DFT results

## orthorhombic Au5Ag3Ti4 in Imm2
GGA-PBEsol results
average DOS within approximately ±0.4 eV of the Fermi level: 0.435 states/eV per atom

## monoclinic Hf6CN5 in C2/m, -2.4% uniaxial strain along [010]
GGA-PBEsol results
average DOS within approximately ±0.4 eV of the Fermi level: 0.258 states/eV per atom
energy difference ΔE with respect to the unstrained lattice: 8.715 meV/atom
σ_uniaxial (tensile > 0): -10.41 GPa

## ZrNb2ReS8 in P3m1
vdW-DF2 results
average DOS within approximately ±0.4 eV of the Fermi level: 0.603 states/eV per atom

## tetragonal chromium(III) nitride in I4/mmm
r²SCAN+SOC results
average DOS within approximately ±0.4 eV of the Fermi level: 0.142 states/eV per atom
largest atomic spin magnetic moment: 2.649 μ_B
maximum magnitude of the site-projected orbital moment: 0.023 μ_B
experimental value: CrN (orthorhombic antiferromagnetic, Pnma): ordered moment 2.36 μB (for Cr, neutron diffraction)

## monoclinic Mo3Nb2Se10 in Cm, at 3 GPa
r²SCAN+D3(BJ) results
remark: doubtful: the average over energy may be far from the value at the Fermi level itself, and can even change the other way
average DOS within approximately ±0.4 eV of the Fermi level: 0.263 states/eV per atom

## monoclinic C4H12AuN2O6 in C2/c, on the lattice of C4H12CuN2O6
rVV10 results
average DOS within approximately ±0.4 eV of the Fermi level: 0.111 states/eV per atom

## rhombohedral Ni2Co2RuSi10 in R3m, -1.2% biaxial strain in the (0001) plane
HSE results
average DOS within approximately ±0.4 eV of the Fermi level: 0.198 states/eV per atom

## trigonal PtCo8Nb3 in P3m1
MGGAC results
average DOS within approximately ±0.4 eV of the Fermi level: 1.013 states/eV per atom
spin polarisation of the electronic states near the Fermi level: -29.36 %
largest atomic spin magnetic moment: 1.876 μ_B

## tetragonal CoFeSn2Zr2 in P42_12
r²SCAN results
average DOS within approximately ±0.4 eV of the Fermi level: 0.650 states/eV per atom
spin polarisation of the electronic states near the Fermi level: -21.97 %
largest atomic spin magnetic moment: 2.523 μ_B

## triclinic WSeTe in P-1, C2/m order
rev-vdW-DF2 results
average DOS within approximately ±0.4 eV of the Fermi level: 0.278 states/eV per atom

## hexagonal Sn3Rh6SrAs in P-6m2, +2.25% shear strain between [11-20] and [1-100]
r²SCAN results
average DOS within approximately ±0.4 eV of the Fermi level: 0.425 states/eV per atom
energy difference ΔE with respect to the unstrained lattice: 1.712 meV/atom
τ: 1.381 GPa

## orthorhombic InCu2 in Pnma
DFT-LDA results
average DOS within approximately ±0.4 eV of the Fermi level: 0.264 states/eV per atom

## tetragonal trinickel phosphide, -2.4% uniaxial strain along [001]
r²SCAN results
average DOS within approximately ±0.4 eV of the Fermi level: 0.620 states/eV per atom
energy difference ΔE with respect to the unstrained lattice: 3.340 meV/atom
σ_uniaxial (tensile > 0): -4.115 GPa

## trigonal Pt2Ti2Se7Te in P3m1, on the lattice of Zr2Pt2Se7Te
MS0 results
average DOS within approximately ±0.4 eV of the Fermi level: 0.386 states/eV per atom

## TaSn3SSe7 in P3m1, -1% biaxial strain in the (0001) plane
r²SCAN+D3(BJ) results
average DOS within approximately ±0.4 eV of the Fermi level: 0.198 states/eV per atom
energy difference ΔE with respect to the unstrained lattice: 2.262 meV/atom
average in-plane stress (σ_xx + σ_yy)/2 (tensile > 0): -1.532 GPa

## tetragonal SnZnTi6 in P4/mmm, -3% uniaxial strain along [001]
DFT-LDA results
average DOS within approximately ±0.4 eV of the Fermi level: 1.371 states/eV per atom

## monoclinic ordered Ta0.25Nb0.75N in C2/c
SCAN results
average DOS within approximately ±0.4 eV of the Fermi level: 0.193 states/eV per atom

## orthorhombic Sn3Cd4S7 in Imm2
r²SCAN results
average DOS within approximately ±0.4 eV of the Fermi level: 0.082 states/eV per atom

## tetragonal SnIn3Cu12 in P4/mmm
r²SCAN results
average DOS within approximately ±0.4 eV of the Fermi level: 0.283 states/eV per atom

## Fe9Co2Pt in P4/mmm
DFT-LDA results
average DOS within approximately ±0.4 eV of the Fermi level: 0.975 states/eV per atom
spin polarisation of the electronic states near the Fermi level: -15.29 %
Voigt–Reuss–Hill shear modulus: 96.58 GPa
Young's modulus (Voigt–Reuss–Hill average): 254.0 GPa
single-crystal elastic constant C11: 367.2 GPa
single-crystal elastic constant C12: 104.2 GPa

## Pd3Pt2Ni3 in R3m, spins ferromagnetic
r²SCAN results
average DOS within approximately ±0.4 eV of the Fermi level: 0.762 states/eV per atom
spin polarisation of the electronic states near the Fermi level: -37.11 %
largest atomic spin magnetic moment: 1.077 μ_B

## trigonal WNb2Si3C6 in P3m1
DFT-LDA results
average DOS within approximately ±0.4 eV of the Fermi level: 0.393 states/eV per atom

## tetragonal V3Ca4O10 in I4/mmm, on the lattice of Sr4V3O10
r²SCAN results
average DOS within approximately ±0.4 eV of the Fermi level: 0.316 states/eV per atom
spin polarisation of the electronic states near the Fermi level: 93.43 %
largest atomic spin magnetic moment: 1.042 μ_B

## monoclinic Pt3Co7Fe2 in Cm
HSE results
average DOS within approximately ±0.4 eV of the Fermi level: 0.315 states/eV per atom
spin polarisation of the electronic states near the Fermi level: -34.40 %
largest atomic spin magnetic moment: 3.400 μ_B

## tetragonal Al2Ti in I4_1/amd, -2.4% biaxial strain in the (100) plane, other dimensions held
GGA-PBEsol results
average DOS within approximately ±0.4 eV of the Fermi level: 0.433 states/eV per atom
energy difference ΔE with respect to the unstrained lattice: 16.95 meV/atom
average in-plane stress (σ_xx + σ_yy)/2 (tensile > 0): -7.461 GPa

## PbZr5C3Ge3 in P3m1
GGA-PBEsol results
average DOS within approximately ±0.4 eV of the Fermi level: 0.539 states/eV per atom

## monoclinic W2Al2O7 in C2/m, at 10 GPa
OFR2 results
average DOS within approximately ±0.4 eV of the Fermi level: 0.083 states/eV per atom

## UAu2Si2 in I4/mmm
HISS results
average DOS within approximately ±0.4 eV of the Fermi level: 0.181 states/eV per atom
largest atomic spin magnetic moment: 2.725 μ_B
experimental value: ordered moment 0.9 μB (for U, give or take 0.1, in an up-up-down pattern of equal moments, at 2 K, by neutron diffraction and magnetisation, on a single crystal)

## monoclinic Mo2TaHfZr4C8 in C2/m, +2% biaxial strain in the (001) plane, other dimensions held
GGA-PBEsol results
average DOS within approximately ±0.4 eV of the Fermi level: 0.354 states/eV per atom
energy difference ΔE with respect to the unstrained lattice: 18.38 meV/atom
average in-plane stress (σ_xx + σ_yy)/2 (tensile > 0): 12.26 GPa

## cubic FeBe5 in F-43m, spins alternating (001) planes
mTASK results
average DOS within approximately ±0.4 eV of the Fermi level: 0.339 states/eV per atom
largest atomic spin magnetic moment: 2.514 μ_B

## Cu2ZnGaTe4 in Ama2
r²SCAN results
average DOS within approximately ±0.4 eV of the Fermi level: 0.324 states/eV per atom
ΔE vs. I-42m order: 6.586 meV/atom

## orthorhombic SnHfS2Te2 in Imma
DFT-LDA results
average DOS within approximately ±0.4 eV of the Fermi level: 0.372 states/eV per atom